Calculated properties

Within r²SCAN+rVV10, TbBr (R-3m) is found to have a volume of 30.3 Å³ per atom. Within r²SCAN+rVV10, trigonal Nb₂IrTe₆ (P3̄1m, trigonal) is found to have a volume of 27.7 Å³ per atom. Within vdW-DF3-opt2, Si3TeS2 (P3m1) is found to have a volume of 20.3 Å³ per atom. palladosilicide (Pd₂Si) was studied in DFT (r2SCAN), where its volume equals 14.1 Å³ per atom. Experimentally, it has a volume of 13.94 Å³/atom (diffraction). Within hybrid DFT (HSE06), G-La₂Si₂O₇ is found to have a volume of 14.4 Å³ per atom. As measured, La2Si2O7 (P-1) has a volume of 13.17 Å³/atom (diffraction). tetragonal NaInTe₂ (I4/mcm, tetragonal) was studied in DFT (r2SCAN), where its volume equals 31.8 Å³ per atom. Experimentally, it has a volume of 31.53 Å³/atom (diffraction). Within DFT (r2SCAN), tetragonal Ta₂Mn (I4/mmm, tetragonal) is found to have a volume of 15.5 Å³ per atom. monoclinic Ga₈Nb₇PO₃₂ (Cm, monoclinic) was studied in r²SCANh, where its volume equals 12.1 Å³ per atom.